Simulation summary

Crystal	Space group	Case	Functional	Remark	Result	lab value
AgCa₂(1 1 0) surface	Pnma, orthorhombic	7.1 Å thick	DFT-PBEsol	-	D(E) averaged from about 0.2 eV below to about 0.2 eV above EF 0.834 states/eV per atom	-
AgBaBi(11-20) surface	P-6m2, hexagonal	9.7 Å thick	r²SCAN+SOC	-	ionization potential 3.18 eV	-
Cu₂InMg	-	thin (110)-oriented layer, around 11 angstroms thick, outermost copper swapped out for silver	BEEF-vdW	-	D(E) averaged from about 0.2 eV below to about 0.2 eV above EF 0.291 states/eV per atom	-
La6Co2N	C2/m	(110) surface, 7.5 Å film	DFT-PBEsol	-	surface energy γ 0.68 J/m2	-
Mo₆NbTa₅	Immm, orthorhombic	neutral B at an interstitial site (Bᵢ), 24-atom cell, μi = μi(pure element)	SG4	doubtful: it includes the strain energy of another functional's geometry	formation energy 1.05 eV	-
β-B₃Si	-	Ni atom occupying a Si lattice site (Ni_Si) (site 1 of 2), sublattice concentration 1/8	B1WC	doubtful	calculated largest gap near EF 1.038 eV; calculated HOMO-LUMO gap 1.038 eV	undoped B3Si (Imma): band gap 2.0 eV (diffuse reflectance)
Cs2TlCl5	I4mm	(100) surface, 15.4 Å film	DFT-PBEsol	-	surface energy γ 0.09 J/m2	-
Al₅CoPd₄(1 1 0) surface	P4/mmm, tetragonal	8.5 Å thick	DFT-r2SCAN	doubtful	WF 4.85 eV	-
Hf5TaC6	-	(010) film, about 15 Å thick ({110} on the underlying cubic axes), with Ge for the outermost C	DFT-r2SCAN	-	D(E) averaged from about 0.2 eV below to about 0.2 eV above EF 0.290 states/eV per atom	-
LuNbO₄	I4₁/amd, tetragonal	-	DFT-PBEsol	-	electron effective mass 0.97 m_0	-
Ge₂YZn₂(0 0 1) surface	Cmcm, orthorhombic	7.9 Å thick	DFT-HSE06	-	D(E) averaged from about 0.2 eV below to about 0.2 eV above EF 0.406 states/eV per atom	-
Ir₆RuV	P4/mmm, tetragonal	neutral antisite Ir on the Ru sublattice (Ir_Ru), 32-atom cell, μi = μi(pure element)	PET-MAD-S 1.6 (machine-learned potential)	-	formation energy 0.18 eV	-
CuPt₂Zn	P4/mmm, tetragonal	neutral Pt vacancy (V_Pt), 32-atom cell, μi = μi(pure element)	DFT-r2SCAN	-	formation energy 1.66 eV	-
CoCu₃Ni	Cm, monoclinic	-	DFT-r2SCAN	-	D(E) averaged from about 0.4 eV below to about 0.4 eV above EF 0.631 states/eV per atom; electron spin polarization in an energy window around EF -42.54 %; arithmetic mean of the Voigt and Reuss shear moduli 72.57 GPa; polycrystalline Young's modulus (Hill) 192.2 GPa; largest atomic spin magnetic moment 1.929 μ_B; isotropic Poisson ratio (VRH) 0.324	-
As₂GeTe₄	R-3m, rhombohedral	Pd atom occupying a Te lattice site (Pd_Te) (3-fold site), sublattice concentration 1/16	r²SCAN+rVV10	-	lattice constant a 4.104 Å; cell length c 38.43 Å; avg. dopant–NN distance (3 neighbors) 2.584 Å; relative change in mean atomic volume -4.122 %	-
CaInLaZn(1 1 0) surface	F-43m, cubic	8.0 Å thick	DFT-r2SCAN	-	surface energy γ 0.79 J/m2	-
MgPb2SnS4	P-1	neutral Pb vacancy, 32-atom cell, from the pure elements	PET-OMat-S (machine-learned potential)	-	formation energy 1.16 eV	-
CoFe₆Ni₂Pd₃	P4mm, tetragonal	-	BEEF-vdW	-	D(E) averaged from about 0.4 eV below to about 0.4 eV above EF 0.834 states/eV per atom; electron spin polarization in an energy window around EF -62.51 %; largest atomic spin magnetic moment 2.886 μ_B	-
TaZn₈(1 0 0) surface	I4/mmm, tetragonal	16.3 Å thick	DFT-HSE06	-	D(E) averaged from about 0.2 eV below to about 0.2 eV above EF 0.305 states/eV per atom	-
Hf₃S₃Se₂Te	P3m1, trigonal	neutral antisite Se on the Te sublattice (Se_Te), 36-atom cell, μi = μi(pure element)	r²SCAN+D3(BJ)	-	formation energy -0.92 eV	-
AgAl₂Cu₃(11-20) surface	P3m1, trigonal	8.2 Å thick	optPBE-vdW	-	WF 4.56 eV	-
BrHK₂O(1 0 0) surface	P2₁/m, monoclinic	6.3 Å thick	DFT-PBEsol	-	EA 1.12 eV	-
Nb₅V(1 0 0) surface	C2/m, monoclinic	19.4 Å thick	r²SCAN+SOC	doubtful: it includes the strain energy of another functional's geometry	surface energy γ 2.29 J/m2	-
GeO₄Zr	C2/c, monoclinic	Bi atom occupying a Ge lattice site (Bi_Ge), sublattice concentration 1/4	DFT-r2SCAN	-	energy of substitution 3.94 eV	-